Calculated properties

EuSe2 (space group I4/mcm) by vdW-DF2 -> mean atomic volume 28.7 Å^3/atom
α-Mg₃Bi₂ (space group P3̄m1, trigonal) by vdW-DF3-opt2 -> mean atomic volume 28.0 Å^3/atom
rock-salt RbH (space group Fm-3m) by r2SCAN meta-GGA -> mean atomic volume 27.3 Å^3/atom [measured: volume 27.50 Å³/atom (diffraction)]
chalcopyrite AgAlS₂ by optB86b-vdW -> mean atomic volume 21.2 Å^3/atom [measured: volume 20.80 Å³/atom (diffraction)]
tetragonal ZnBr₂ (space group I4₁/acd, tetragonal) by GGA-PBE (remark: it relaxed far from the starting structure) -> mean atomic volume 36.8 Å^3/atom [measured: volume 29.42 Å³/atom (diffraction)]
orthorhombic Na₂W₂O₇ (space group Cmce, orthorhombic) by r2SCANh -> mean atomic volume 14.3 Å^3/atom [measured: volume 14.36 Å³/atom (diffraction)]
hexagonal LuMnO₃ (space group P6₃cm, hexagonal) by BEEF-vdW -> mean atomic volume 12.4 Å^3/atom [measured: volume 11.96 Å³/atom (293 K, diffraction)]
Mn5Si3-type Y₅Si₃ by revTPSS -> mean atomic volume 24.3 Å^3/atom
cotunnite (PbCl₂) (space group Pnma, orthorhombic) by revPBE+D3 -> mean atomic volume 26.2 Å^3/atom [measured: volume 25.91 Å³/atom (diffraction)]
Pb3Bi(PO4)3 (space group Cc) by SCAN -> mean atomic volume 14.7 Å^3/atom
tetragonal Th₃Si₂ (space group P4/mbm, tetragonal) by HSE06 hybrid DFT -> mean atomic volume 25.6 Å^3/atom [measured: volume 25.50 Å³/atom (diffraction)]
helvite (Be₃Mn₄Si₃O₁₂S) by PBE+U -> mean atomic volume 12.8 Å^3/atom [measured: volume 12.14 Å³/atom (diffraction)]
monoclinic NbF₅ (space group C2/m, monoclinic) by PET-OMATPES (a learned potential that was trained on r2SCAN), at its own relaxed structure and not DFT's -> mean atomic volume 13.9 Å^3/atom [measured: volume 14.72 Å³/atom (diffraction)]
rhombohedral Tl₃AsSe₃ (space group R3m, rhombohedral) by vdW-DF3-opt2 -> mean atomic volume 28.9 Å^3/atom [measured: volume 28.50 Å³/atom (diffraction)]
orthorhombic PrScO₃ by B3LYP -> mean atomic volume 13.4 Å^3/atom [measured: volume 13.01 Å³/atom (298 K, diffraction)]
orthorhombic SbO₂ (space group Pna2₁, orthorhombic) by PET-OMat (a learned potential that was trained on PBE), at its own relaxed structure and not DFT's -> mean atomic volume 13.6 Å^3/atom [measured: volume 12.90 Å³/atom (diffraction)]